DFT results

When La1 Lu1 O6 Y2 (space group Pm, no. 6) (+1% [100] uniaxial strain) is calculated with PET-OMAD-S (machine-learned potential) (remark: doubtful: it relaxed to a cell whose proportions differ from the given one's by over 8%), the average volume per atom is 14 Å3/atom.

When post-perovskite MgSiO3 (+1% [010] uniaxial strain) is calculated with r2SCAN meta-GGA, the frequency of the lowest Γ-point optical mode (negative values denote imaginary frequencies) is 196.9 cm⁻¹, the average κ_L at 300 K is 15.47 W/m-K and the directionally averaged lattice thermal conductivity at 300 K without isotope scattering is 15.71 W/m-K. Experiment gives unstrained MgSiO3 (enstatite, Pbca) a thermal conductivity of 4.5 W/(m K) (298 K, average of literature measurements, mostly 20-35 C).

We ran rVV10 on Se6 Sn2 Ti1 (space group C2/m, no. 12) ((001)-plane biaxial strain: -1%) and found that its average volume per atom is 25 Å3/atom.

We ran mTASK on ordered Mg1.5Hg0.5MnSe3 (space group P3m1, no. 156) (remark: not the ground state) and found that its maximum local spin moment is 4.628 μB.

When Hf2SnZrSe8 (space group P3m1) is calculated with r2SCAN+rVV10, the volumetric mass density is 6.477 g/cm3, the mean distance to the closest neighbouring atom is 2.685 Å, the lattice parameter a is 3.779 Å, the c is 24.85 Å and the average of the 6 shortest interatomic distances from the Zr site is 2.690 Å.

When Pd1 S2 Ta1 (space group P-6m2, no. 187) (fixed VPdS2 cell) is calculated with r2SCAN meta-GGA, the density of states N(E) averaged over approximately E_F ± 0.2 eV is 0.417 states/eV per atom, the average band velocity magnitude at E_F is 4.217 10⁵ m/s, the direction-averaged Drude plasma frequency is 3.699 eV, the basal-plane Drude plasma energy ħω_p is 3.899 eV, the unscreened plasma frequency along c is 3.264 eV and the product of resistivity and electron mean free path, averaged over directions is 17.41 10⁻¹⁶ Ω m².

We ran vdW-DF-cx on Au2 Ga1 Sr1 Zn1 (space group I-4m2, no. 119) and found that its density of states N(E) averaged over approximately E_F ± 0.2 eV is 0.465 states/eV per atom.

We ran SOGGA on ordered Sn0.6Ge0.4Te2 (space group P-3m1, no. 164) (remark: doubtful: it includes the strain energy of another functional's geometry) and found that its E_form is 0.0 eV per atom.

We ran DFT (PBEsol) on In2Ga5P4As3 (space group Cm) (remark: without LO-TO splitting) and found that its maximum zone-center phonon frequency (no LO-TO splitting) is 360 cm⁻¹.

When Hg1 Se1 Sn1 (space group Cmme, no. 67) ((001)-plane biaxial strain: -2%) is calculated with DFT-LDA, the average volume per atom is 24 Å3/atom.

When O2 Po1 (space group Fm-3m, no. 225) ((001)-plane biaxial strain: +1%) is calculated with HISS+SOC, the calculated minimum direct band gap is 4.226 eV, the E_strained − E_unstrained is 3.527 meV atom⁻¹ and the mean in-plane stress σ_∥ (positive = tensile) is 4.229 GPa.

We ran DFT (PBEsol) on Ba1 Cd1 O6 Pt2 (space group Amm2, no. 38) (remark: without LO-TO splitting) and found that its maximum zone-center phonon frequency (no LO-TO splitting) is 683 cm⁻¹.

We ran mBEEF on CsLiPdF6 (space group P312) and found that its E_form is -2.4 eV per atom.

We ran HSE06 hybrid DFT on O2 Te1 (space group Fdd2, no. 43) and found that its calculated energy band gap is 4.4 eV. As measured, O2 Te1 (P41212) has an optical gap of 3.69 eV (from a Tauc plot for an indirect gap, at room temperature, by diffuse reflectance, on a powder).

We ran PET-OMAD-S (machine-learned potential) on ordered AgAlSe1.5Te0.5 (space group C2, no. 5) and found that its elastic Debye temperature θ_D is 204.2 K.

When Co1 Cu5 (space group Cmmm, no. 65) is calculated with r2SCAN meta-GGA (remark: without LO-TO splitting), the maximum zone-center phonon frequency (no LO-TO splitting) is 262 cm⁻¹.

When Ir3 Na3 S1 Se5 (space group Cm, no. 8) is calculated with DFT-LDA (remark: doubtful: it includes the strain energy of another functional's geometry), the ΔE_mix vs. R-3m NaIrS2 and R-3m NaIrSe2 is 5.229 meV atom⁻¹.

When Mo1 Nb1 Si3 Ti3 (space group P4mm, no. 99) is calculated with SevenNet-l3i5 (machine-learned potential), the arithmetic mean of the Voigt and Reuss shear moduli is 41.15 GPa, the E_VRH is 112.6 GPa, the C11 is 163.5 GPa, the C12 is 138.9 GPa, the C13 is 123.2 GPa and the C33 is 188.7 GPa.

When Cd1 Pt3 (space group Cmmm, no. 65) is calculated with HSE06 hybrid DFT, the E_form is -0.3 eV per atom.

When Au3 Rb1 Te2 (space group P-3m1, no. 164) is calculated with PBEsol+D3(BJ) (remark: doubtful: it relaxed to a cell whose proportions differ from the given one's by over 8%), the CBM effective mass is 0.20 m0.

When Ba3 Co1 O6 (space group C2/m, no. 12) is calculated with r2SCAN meta-GGA (remark: doubtful: two programs disagree under PBEsol), the maximum local spin moment is 1.825 μB.

When Al1 B1 Ga2 P4 (space group Amm2, no. 38) is calculated with r2SCAN+D4 (remark: without LO-TO splitting), the maximum zone-center phonon frequency (no LO-TO splitting) is 616 cm⁻¹.

We ran HSE06 hybrid DFT on Ba3 Lu4 O9 (space group R3, no. 146) (sheared by +1.5% between the [1-100] and [0001] axes) and found that its calculated energy band gap is 5.0 eV. Experimentally, unstrained Ba3 Lu4 O9 (R3) has a band gap of 5.64 eV (powder, diffuse reflectance).

When Al1 Lu1 O8 Ta2 (space group P2/m, no. 10) is calculated with MACE-MPA-0 (machine-learned potential) (remark: without LO-TO splitting), the maximum zone-center phonon frequency (no LO-TO splitting) is 796 cm⁻¹.

We ran DFT (PBEsol) on Mg1 Sn3 Sr1 (space group I-4m2, no. 119) and found that its density of states N(E) averaged over approximately E_F ± 0.2 eV is 0.495 states/eV per atom, its arithmetic mean of the Voigt and Reuss shear moduli is 7.41 GPa, its E_VRH is 20.95 GPa, its C11 is 45.55 GPa, its C12 is 33.66 GPa and its C13 is 36.24 GPa.

When pyrite-type SiAs2 (space group Pa-3, no. 205) is calculated with r2SCAN meta-GGA, the average volume per atom is 19 Å3/atom. When it is measured, the volume is 18.21 Å³/atom (diffraction).

When Zr5NbN6 (space group P-6m2) is calculated with r2SCAN+SOC, the E_form is -1.8 eV per atom.

We ran vdW-DF on Ag3 F1 H2 (space group I4/mmm, no. 139) and found that its calculated energy band gap is 1.1 eV.

We ran DFT (PBEsol) on ordered In0.2Al0.8N (space group R-3m, no. 166) (under an applied pressure of 8 GPa) and found that its frequency of the lowest Γ-point optical mode (negative values denote imaginary frequencies) is 125.5 cm⁻¹, its average κ_L at 300 K is 25.39 W/m-K, its in-plane (⊥ c) lattice thermal conductivity at 300 K is 30.38 W/m-K, its κ_L along the c axis at 300 K is 15.42 W/m-K and its directionally averaged lattice thermal conductivity at 300 K without isotope scattering is 25.43 W/m-K.

We ran DFT (PBEsol) on ordered Sr0.5Ca0.5Ir2Ge2 (space group Cmmm, no. 65) and found that its calculated energy band gap is 0.0 eV.

When Co2 Ni1 Zr2 (space group Immm, no. 71) is calculated with DFT (PBEsol) (remark: without LO-TO splitting), the maximum zone-center phonon frequency (no LO-TO splitting) is 281 cm⁻¹.

When ordered Ta0.5Nb0.5N (space group Amm2, no. 38) is calculated with BEEF-vdW, the E_form is -1.0 eV per atom.